We ran HSE06 on copper tantalum nitride (CuTaN2) (P4/mmm) (remark: doubtful: it includes the strain energy of another functional's geometry) and found that its formation energy is -0.3 eV/atom.

We ran r²SCAN on wurtzite-derived N3PZn2 (ε = +2% along [100], all other strain components zero) and found that its mean distance to the nearest neighbour is 1.766 Å, its shortest distance from P to its first shell of neighbours is 1.621 Å and its longest distance from P to its first shell of neighbours is 1.726 Å.

When intermetallic Pt2Cu3Ag3 (Fmmm) is calculated with HSE06 (remark: doubtful: the cell and its end members may not have kept one structure), the energy of mixing from PtCu3 and PtAg3 in the Pm-3m structure is 61.75 meV/atom.

We ran rVV10 on Mo4S3SeTe4 (P3m1) (+1.6% biaxial strain in the (0001) plane, other dimensions held) and found that its lowest optical phonon at the zone centre (negative if imaginary) is 13.85 cm⁻¹.

We ran r²SCAN on intermetallic LuIr (P6_3/mmc) (under uniaxial strain of -1.2% in the [0001] direction) and found that its volume is 22 Å³/atom. Experimentally, unstrained LuIr (Pm-3m) has a volume of 18.50 Å³/atom (diffraction).

We ran r2SCAN+rVV10 on magnesium chromium tin oxide (MgCr2SnO6) (R3) and found that its formation energy is -2.4 eV/atom.

We ran PBEsol on Cu2SnS3 (Cmc21) and found that its formation energy is -0.4 eV/atom. Measurements on Cu2SnS3 (phase not stated) find a formation enthalpy of -0.45567 eV/atom (298 K, from measured reaction enthalpy plus reference data).

We ran PBEsol+D3 on Sb2S2Te (Cm) and found that its calculated band gap is 0.5 eV.